We ran vdW-DF-cx on ordered InTe<sub>0.5</sub>Se<sub>0.25</sub>S<sub>0.25</sub> (space group #156) (-1.5% biaxial strain in the (0001) plane) and found that its calculated band gap is 0.28 eV.
We ran DFT (PBEsol) on NaCl-type SeSn (+1.6% biaxial strain in the (001) plane) and found that its calculated band gap is 0.00 eV. When unstrained SeSn (orthorhombic distorted rocksalt) is measured, the band gap is 0.9 eV.
We ran HSE06@PBE on wurtzite BP (space group P63mc) (at 2.5 GPa) and found that its calculated band gap is 1.52 eV. When BP (adamantine, F-43m) at ambient pressure is measured, the band gap is 2.0 eV (300 K).
We ran DFT (PBEsol) on BiGaO3 (space group R3c) (-2.25% biaxial strain in the (0001) plane) and found that its calculated band gap is 3.03 eV.
When Cu2ZnSnS4 (space group I-4) (+2% biaxial strain in the (001) plane) is calculated with mBJ, the calculated band gap is 0.60 eV.
We ran DFT (PBE) on Sn2ZrTiO6 (space group Fm-3m) and found that its calculated band gap is 1.82 eV.
We ran HSE06 hybrid DFT on CaSc2Si2O8 (space group P-3c1) (-2.4% biaxial strain in the (0001) plane, other dimensions held) and found that its calculated band gap is 6.46 eV.
We ran WC on Ni2PI (space group Pmn21) and found that its calculated band gap is 0.00 eV.
When SbSeI (space group Pnma) (+1% uniaxial strain along [100]) is calculated with PBE+D3(BJ), the calculated band gap is 1.31 eV. Experiment gives unstrained SbSeI (Pnma) a band gap of 1.71 eV.
We ran HSE06@PBE on Al<sub>3</sub>AsP<sub>2</sub> (space group #44) (on the lattice of Ga3P2As) and found that its calculated band gap is 2.12 eV.
When BaPtGe (space group P213) (on the lattice of BaPtSi) is calculated with DFT (PBE), the calculated band gap is 0.00 eV.
We ran r2SCAN meta-GGA on an ultrathin sheet of Bi<sub>2</sub>GeSTe<sub>3</sub> and found that its calculated band gap is 0.57 eV.
When HfS<sub>4</sub>Sn (space group #164) is calculated with HSE06 hybrid DFT, the calculated band gap is 1.74 eV.
We ran HSE06 hybrid DFT on ordered Hf<sub>0.75</sub>Zr<sub>0.25</sub>Se<sub>1.25</sub>Te<sub>0.75</sub> (space group #6) (-4.5% biaxial strain in the (001) plane, other dimensions held) and found that its calculated band gap is 0.00 eV.
We ran GW (G0W0 from PBEsol) on ordered In<sub>0.5</sub>Al<sub>1.5</sub>O<sub>3</sub> (space group #146) and found that its calculated band gap is 5.55 eV.
We ran GW (G0W0 from PBEsol) on Be2C (space group Fm-3m) (-0.75% uniaxial strain along [111]) and found that its calculated band gap is 1.94 eV.